Formula; Symmetry; measured; Functional; Result
monoclinic europium(III) tungstate (Eu2W3O12); C2/c; -; DFT-PBE; "lattice constant a 7.809 Å; lattice constant b 11.651 Å; lattice constant c 11.643 Å; cell angle β 109.83 degrees"
monoclinic In1 Rb1 S2; C2/c; a = 11.065, b = 11.064, c = 15.58 Å (single crystal, 153 K, single-crystal X-ray diffraction, on the paper's own axes); revTPSS; "lattice constant a 11.206 Å; lattice constant b 11.206 Å; lattice constant c 15.786 Å; cell angle β 100.24 degrees"
orthorhombic Ag1 Rb2 S4 V1; Fddd; a = 5.82, b = 13.359, c = 23.184 Å (diffraction, on the paper's own axes); revPBE+D3; "lattice constant a 5.758 Å; lattice constant b 13.238 Å; lattice constant c 22.830 Å"
monoclinic violet tungsten oxide (W18O49); P2/m; a = 18.334, b = 3.786, c = 14.044 Å (diffraction structure determination, on the paper's own axes); revPBE+D3; "lattice constant a 14.131 Å; lattice constant b 3.805 Å; lattice constant c 17.809 Å; cell angle β 110.61 degrees"
monoclinic chromium tetraphosphide (CrP4); C2/c; a = 5.192, b = 10.761, c = 5.77 Å (powder X-ray diffraction, on the paper's own axes); r2SCAN+D4; "lattice constant a 5.170 Å; lattice constant b 10.788 Å; lattice constant c 5.863 Å; cell angle β 111.01 degrees"
Zn2MoO4(TeO3); P21; -; MS2; "lattice constant a 5.145 Å; lattice constant b 8.459 Å; lattice constant c 7.244 Å; cell angle β 99.61 degrees"
monoclinic Bi1 Cs1 Ge1 S4; P21/c; -; rev-vdW-DF2; "lattice constant a 6.575 Å; lattice constant b 6.847 Å; lattice constant c 19.033 Å; cell angle β 111.86 degrees"
monoclinic tungsten tetrachloride (WCl4); C2/m; a = 11.782, b = 6.475, c = 8.062 Å (single crystal, single-crystal X-ray diffraction, on the paper's own axes); BEEF-vdW; "lattice constant a 12.527 Å; lattice constant b 6.548 Å; lattice constant c 8.380 Å; cell angle β 130.39 degrees"
titanium nitride (TiN); -; a = 4.24 Å (rock salt, 300 K); SCAN; lattice constant a 4.225 Å
B2 YAg; -; a = 3.62 Å (CsCl type, 298 K); HSEsol; lattice constant a 3.601 Å
hexagonal lanthanum oxide; P-3m1; a = 3.93, c = 6.12 Å (hexagonal La2O3 type, X-ray diffraction); rVV10; "lattice constant a 3.961 Å; lattice constant c 6.199 Å"
zinc-blende InAs; F-43m; a = 6.058 Å (sphalerite, 298 K); r2SCAN+D4; lattice constant a 6.088 Å
BiTeCl; P63mc; a = 4.245, c = 12.399 Å (hexagonal layered low-pressure phase, single crystal, single-crystal XRD); HSE06+D3; "lattice constant a 4.204 Å; lattice constant c 12.214 Å"
cubic perovskite rubidium manganese fluoride; -; a = 4.25 Å; DFT-HSE06; lattice constant a 4.258 Å
iridium (Ir); -; a = 3.84 Å (fcc, 298 K); DFT-r2SCAN; lattice constant a 3.843 Å
monoclinic gold monoselenide (AuSe); C2/m; a = 8.355, b = 3.663, c = 6.262 Å (X-ray diffraction, on the paper's own axes); revPBE+D3; "lattice constant a 7.446 Å; lattice constant b 3.738 Å; lattice constant c 6.516 Å; cell angle β 109.81 degrees"